Q: What does r2SCAN meta-GGA give for rhombohedral Bi4Ru6O19 [R3] (non-spin-polarized)?
A: The volume is 12.5 Å³/atom.

Task: estimate the r2SCAN meta-GGA result for BaCa2(CO3)2F2 [Cmcm].
Answer: volume 13.2 Å³/atom
In the lab, it shows a volume of 13.27 Å³/atom (diffraction).

Task: estimate the r2SCAN meta-GGA result for tetragonal LaNiGeN [P4/nmm].
Answer: volume 16.0 Å³/atom

Task: estimate the HSE06 hybrid DFT result for beta-CdP2.
Answer: volume 23.4 Å³/atom
In the lab, it shows a volume of 23.04 Å³/atom (diffraction).

Q: What does r²SCAN0 give for Sr4Ca11CdO16 [I4/mmm]?
A: The volume is 14.5 Å³/atom.

Q: What does r2SCAN meta-GGA give for rhombohedral Sr2Rh3Zn [R-3m]?
A: The volume is 19.1 Å³/atom.

Q: What does r2SCAN meta-GGA give for cubic Mn3Ni9In3Al [Pm-3m]?
A: The volume is 13.0 Å³/atom.

Q: What does r2SCAN meta-GGA give for NaCuTe2 [P4/nmm]?
A: The volume is 25.9 Å³/atom.